Simulation summary

Ag5CuSn2 intermetallic in Pm (-2.4% uniaxial strain along [001]) was studied in PET-OMat-S (machine-learned potential), where its V/N equals 18.7 Å³ per atom. Within PET-OMAD-S (machine-learned potential), Ge3N8Si3 in Pm (-1.6% biaxial strain in the (001) plane) is found to have a V/N of 11.2 Å³ per atom. Within PBEsol, Ru3CoNi4 intermetallic in P2/m is found to have a V/N of 11.6 Å³ per atom. AuLi7O4 (gold lithium oxide) in R-3m was studied in MACE-MPA-0 (machine-learned potential), where its V/N equals 13.3 Å³ per atom. TiZr2Ge in R-3m was studied in PBE (remark: not the ground state), where its V/N equals 19.2 Å³ per atom. Within PBE, Ca2PtZn intermetallic in Amm2 (+1.6% uniaxial strain along [010]) is found to have a V/N of 25.0 Å³ per atom. Within PET-OMat-S+D3(BJ) (machine-learned potential), ZrWAg2S4 (zirconium tungsten silver sulfide) in P3m1 is found to have a V/N of 18.5 Å³ per atom. Within PBE, LN-type O3SnZn is found to have a V/N of 11.9 Å³ per atom. InScAl2O6 (indium scandium aluminum oxide) in P21/c (+0.5% biaxial strain in the (001) plane) was studied in PET-MAD-S 1.6 (machine-learned potential), where its V/N equals 10.9 Å³ per atom. Ag3In in P-3m1 was studied in PBEsol, where its V/N equals 18.2 Å³ per atom. Measurements on Ag3In (Pm-3m) find a volume of 17.79 Å³/atom (diffraction). HfSiC2 in R3m was studied in PET-OMAD-S+D3(BJ) (machine-learned potential), where its V/N equals 12.8 Å³ per atom. Within Stillinger-Weber (force field), HgCd3S2Se2 in P3m1 (+1% biaxial strain in the (0001) plane) is found to have a V/N of 26.6 Å³ per atom. Ta2TiW2C5 (tantalum titanium tungsten carbide) in C2/m was studied in r2SCAN, where its V/N equals 10.7 Å³ per atom. Within vdW-DF-C09, MgHgSe2 in R3m (-1.6% biaxial strain in the (0001) plane) is found to have a V/N of 27.5 Å³ per atom. SSeZr in P3m1 (-2.4% uniaxial strain along [11-20]) was studied in optB88-vdW, where its V/N equals 23.9 Å³ per atom. Within PBE, Ga2STe in Ima2 (+1.5% biaxial strain in the (001) plane) is found to have a V/N of 26.5 Å³ per atom.